Computed values

When a Sb-for-Mo substitution (next to 6 Te) in MoSeTe (#187) (substituted fraction x = 1/8) is calculated with rev-vdW-DF2, the lattice constant a is 3.447 Å, the lattice constant c is 14.13 Å, the mean distance from the doped site to its 6 nearest neighbours is 2.979 Å and the change in volume per atom is 4.834 %.
As measured, WAs2 (C2/m) has a = 9.085, b = 3.318, c = 7.69 Å (powder, X-ray diffraction, on the paper's own axes). We ran PBE on WAs2 (C2/m) and found that its lattice constant a is 9.166 Å, its lattice constant b is 3.350 Å, its lattice constant c is 7.743 Å, its density is 10.68 g/cm³, its mean distance to the nearest neighbour is 2.568 Å and its β of the conventional cell is 119.2 °.
When a Pb-for-Bi substitution (site 1 of 2) in ordered BiSbSe0.5Te2.5 (#160) (x_Pb = 16.7%) is calculated with PBE+D3(BJ), the lattice constant a is 4.281 Å, the lattice constant c is 59.39 Å, the mean distance from the doped site to its 6 nearest neighbours is 3.174 Å and the change in volume per atom is -0.390 %.
When ordered WS0.5Se1.5 (#156) is calculated with PBE+D3(BJ), the lattice constant a is 3.246 Å and the lattice constant c is 12.62 Å.
When a S-for-Cl substitution in AgCl (#166) (doped with 6.25% sulfur and biaxially strained by -3% in the (111) plane) is calculated with PBE, the lattice constant a is 3.845 Å, the lattice constant c is 10.23 Å, the mean distance from the doped site to its 6 nearest neighbours is 2.563 Å and the change in volume per atom is 0.863 %.
We ran PBE on PbSiGe2 (#31) and found that its lattice constant a is 4.194 Å, its lattice constant b is 8.530 Å, its lattice constant c is 6.042 Å, its density is 5.848 g/cm³, its mean distance to the nearest neighbour is 2.506 Å and its shortest distance between two atoms is 2.420 Å.
We ran PBEsol on ordered Sn1.5Ge1.5N4 (#166) and found that its lattice constant a is 6.120 Å and its lattice constant c is 14.96 Å.
When Ag substituting for Pd in PdPb2 (I4/mcm) (1 in 8) is calculated with PBE, the lattice constant a is 7.076 Å, the lattice constant c is 5.915 Å, the mean distance from the doped site to its 10 nearest neighbours is 3.068 Å and the change in volume per atom is 1.349 %.
We ran PBEsol on a Sc-for-Ti substitution (site 2 of 2) in TaTi2Si3C6 (#156) (substituted fraction x = 1/6) and found that its lattice constant a is 3.194 Å, its lattice constant c is 16.12 Å, its mean distance from the doped site to its 4 nearest neighbours is 2.150 Å and its change in volume per atom is 1.131 %.
Experiment gives unstrained WC (hexagonal, MoC type, P-6m2) a = 2.9, c = 2.831 Å. We ran PBE on α-WC (biaxially strained by +0.5% in the (0001) plane) and found that its lattice constant a is 2.939 Å and its lattice constant c is 2.842 Å.
When MgInAlO4 (Imma) is calculated with r2SCAN, the lattice constant a is 5.918 Å, the lattice constant b is 6.127 Å and the lattice constant c is 8.595 Å.
When CdSnS3 (#148) is calculated with PBE, the lattice constant a is 6.626 Å, the lattice constant c is 18.04 Å, the density is 4.755 g/cm³, the mean distance to the nearest neighbour is 2.569 Å and the shortest distance between two atoms is 2.567 Å.
We ran PBE on Al substituting for Si (site 3 of 5) in Si5C2Ge3 (Cm) (1 in 15) and found that its lattice constant a is 6.211 Å, its lattice constant b is 3.585 Å, its lattice constant c is 15.34 Å, its mean distance from the doped site to its 4 nearest neighbours is 2.377 Å and its change in volume per atom is 0.257 %.
We ran PBEsol on CrTi3ZrN5 (#107) and found that its lattice constant a is 3.032 Å, its lattice constant c is 21.24 Å, its density is 6.069 g/cm³, its mean distance to the nearest neighbour is 2.056 Å and its shortest distance between two atoms is 2.001 Å.
We ran r2SCAN on a Zr-for-Y substitution (site 1 of 2) in Y3InN4 (#166) (substituted fraction x = 1/12) and found that its lattice constant a is 3.422 Å, its lattice constant c is 33.01 Å, its mean distance from the doped site to its 6 nearest neighbours is 2.307 Å and its change in volume per atom is -1.343 %.
When an As-for-Ge substitution in ordered Ge0.125Si0.875 (#146) (substituted fraction x = 1/4) is calculated with PBEsol, the lattice constant a is 9.391 Å, the lattice constant c is 5.741 Å, the mean distance from the doped site to its 4 nearest neighbours is 2.438 Å and the change in volume per atom is -0.116 %.